Simulation summary

compound, space group, system, theory, remark, result, measured
Ca-In-Ga compound CaIn2Ga, No. 139, -, r2SCAN, -, interband ε2 (0.5 eV) 95; interband ε2 (0.75 eV) 64; interband ε2 (1 eV) 58; interband ε2 (1.25 eV) 45; interband ε2 (1.5 eV) 34; interband ε2 (2 eV) 19, -
potassium strontium neptunium selenide (K2SrNpSe4), No. 10, 237Np nuclear gamma resonance (NGR) spectrum, r2SCAN+rVV10, -, isomer shift against NpAl2 (Np) 1 mm/s, -
lithium cerium selenide (Li8CeSe6), No. 148, -, r2SCAN, -, r2SCAN gap without the coupling 1.17 eV, -
CsBa2SnS4Cl, No. 14, -, r2SCAN+rVV10, -, calculated least direct gap slope with log volume -1.89 eV; hydrostatic bulk modulus 32.9 GPa, -
LaFeTeO6, P-31c, -, HSE06, -, sizes of the largest moments within atomic spheres (Fe) 4.06 μB, -
Mg-Ag compound MgAg2, No. 139, -, r2SCAN, -, nearest neighbours (Mg–Ag) 2.84 Å, -
ZrBr2Cl2, P2/c, -, r2SCAN+rVV10, -, nearest neighbours (Zr–Cl) 2.33 Å; nearest neighbours (Zr–Br) 2.65 Å, -
Pt-Cu-Zn compound Pt2CuZn3, No. 164, -, r2SCAN, -, volume 13.7 Å³/atom, -
RbCrP2O7, No. 14, -, r2SCAN+U, -, field gradient Vzz (Rb) -4.20 ×10²¹ V/m²; field gradient's asymmetry (Rb) 0.59; quadrupole coupling size (Rb) 13.6 MHz; highest NQR line (Rb) 7.16 MHz; field gradient Vzz (Cr) -0.40 ×10²¹ V/m²; field gradient's asymmetry (Cr) 0.56, -
TiZnSn, Amm2, -, r2SCAN, -, "electrons per atom (filled shells, Ti 3d) 3.2; band centre from the Fermi level (filled shells, Ti 3d) -1.58 eV; electrons per atom (filled shells, Zn 3d) 9.9; band centre from the Fermi level (filled shells, Zn 3d) -7.71 eV; electrons per atom (filled shells, Sn 5s) 1.5; band centre from the Fermi level (filled shells, Sn 5s) -8.15 eV", -
K3SrAm2O6, C2/m, -, r2SCAN, -, formation energy -2.55 eV/atom, -
HfZrAs2Te2, No. 44, -, r2SCAN, -, field gradient Vzz (Hf) -12.0 ×10²¹ V/m²; field gradient's asymmetry (Hf) 0.92; quadrupole coupling size (Hf) 978 MHz; highest NQR line (Hf) 190 MHz; field gradient Vzz (Zr) -4.66 ×10²¹ V/m²; field gradient's asymmetry (Zr) 0.89, -
orthorhombic Li2NiO2, -, -, r2SCAN with spin–orbit coupling, -, r2SCAN gap with the coupling 1.18 eV, -
Mg-In-Al compound Mg5In6Al, No. 71, -, r2SCAN, -, "electrons per atom (filled shells, In 5s) 1.4; band centre from the Fermi level (filled shells, In 5s) -5.36 eV; electrons per atom (filled shells, In 5p) 2.6; band centre from the Fermi level (filled shells, In 5p) -3.19 eV; electrons per atom (filled shells, Al 3p) 2.1; band centre from the Fermi level (filled shells, Al 3p) -3.74 eV", -
LaYMgAl, F-43m, -, r2SCAN, "metallic, and in good metals electrons carry most of the heat", electronic thermal conductivity by Wiedemann Franz at 300 K 12 W/(m K); bulk over shear modulus 1.45; longitudinal sound speed 4.69 km/s; transverse sound speed 2.81 km/s; mean sound speed 3.11 km/s; Debye temperature 308 K; minimum lattice thermal conductivity 0.64 W/(m K), -
strontium lanthanum manganese oxide (SrLa2Mn2O7), No. 139, -, HSE06, -, sizes of the largest moments within atomic spheres (Mn) 3.46 μB, -
BaMn(AsO4)2, No. 12, -, r2SCAN+U, -, hole mass (along b) 3.4 m_e; hole mass (at 6° from a) 6.0 m_e; hole mass (at 6° from the normal to the ab plane) 39 m_e, -
U-Ni-Sn compound UNi4Sn, No. 216, -, r2SCAN, -, reflectance (450 nm) 55 %; reflectance (550 nm) 55 %; reflectance (633 nm) 51 %; reflectance (650 nm) 51 %, -
cesium bismuth antimonide (Cs2BiSb2), No. 69, -, r2SCAN+rVV10 shifted to the HSE06 gap, -, refractive index at 589 nm (along a) 3.99; refractive index at 589 nm (along b) 2.49; refractive index at 589 nm (along c) 3.99, -
Li-Pt-Au compound Li2PtAu5, No. 139, -, r2SCAN, -, permittivity at 633 nm (ε1) -11; permittivity at 633 nm (ε2) 15, -
BaCo2AsP, No. 107, -, r2SCAN, -, resistivity times mean free path along worst axis 43.0 ×10⁻¹⁶ Ω m²; spin polarisation of current 40 %, -
scandium zirconium niobium nitride (Sc3Zr2NbN6), No. 12, -, r2SCAN, -, mean Bader basin volume (Sc) 8.7 Å³; mean Bader basin volume (Zr) 10.9 Å³; mean Bader basin volume (Nb) 11.9 Å³; mean Bader basin volume (N) 12.9 Å³, -
TaNb2Ru, F-43m, -, r2SCAN, -, formation energy -0.26 eV/atom, -
lanthanum ruthenium boride (LaRu4B4), No. 86, -, r2SCAN, -, mean Bader basin volume (La) 19.6 Å³; mean Bader basin volume (Ru) 15.1 Å³; mean Bader basin volume (B) 8.5 Å³, -
bismuth selenide (Bi2Se3), No. 11, -, HSE06, -, calculated least direct gap 1.46 eV; calculated band gap with spin-orbit coupling 0.69 eV; calculated least direct gap with spin-orbit coupling 0.78 eV, "Bi2Se3 (rhombohedral, R-3m): band gap 0.3 eV (single crystal); Bi2Se3 (trigonal layered, R-3m): band gap 0.2 eV (optical measurement)"
Sr2InAlO5, Cmc21, -, HSE06, -, calculated band gap 4.43 eV, -
K4AgF5, I4/m, -, r2SCAN, -, field gradient Vzz (K) 1.03 ×10²¹ V/m²; field gradient's asymmetry (K) 0.81; quadrupole coupling size (K) 1.51 MHz; highest NQR line (K) 0.833 MHz; field gradient Vzz (Ag) 3.84 ×10²¹ V/m²; field gradient's asymmetry (Ag) 0.00, -
C7H8O, P21, -, HSE06, -, calculated least direct gap 5.33 eV; calculated band gap with spin-orbit coupling 4.88 eV, -
V-Cr-Al compound V3Cr2Al, No. 123, -, r2SCAN, "With all its spins parallel, the crystal lies 26 meV per spin above this order in r2SCAN, which is far less than in the model. So its spins don't follow the model, and none of these values can be relied on", mean spins with what they induce (Cr) 1.56 μB, -
Mg-Cu-Au compound MgCuAu2, No. 123, -, r2SCAN, -, "electrons per atom (filled shells, Cu 3d) 9.8; band centre from the Fermi level (filled shells, Cu 3d) -2.69 eV; electrons per atom (filled shells, Au 5d) 9.8; band centre from the Fermi level (filled shells, Au 5d) -5.11 eV", -
Mg2Sb, I4/mmm, -, r2SCAN, -, formation energy -0.36 eV/atom, -
barium calcium palladium silicide (BaCaPdSi3), No. 69, -, r2SCAN, -, volume 23.4 Å³/atom, -